{"formula": "Au2Ge", "sg": "Fd-3m", "xc": "PBE", "calculated band gap [eV]": 0.0}
{"formula": "SnSi3", "sg": "R-3m", "xc": "LAK", "calculated band gap [eV]": 0.6}
{"formula": "SiSn", "sg": "P3m1", "xc": "PBE", "calculated band gap [eV]": 0.3}
{"formula": "2H-WSSe", "expt.": "WSSe (P3m1): optical gap 1.84 eV (film, 1 layer, photoluminescence band centre)", "xc": "LDA", "calculated band gap [eV]": 0.7}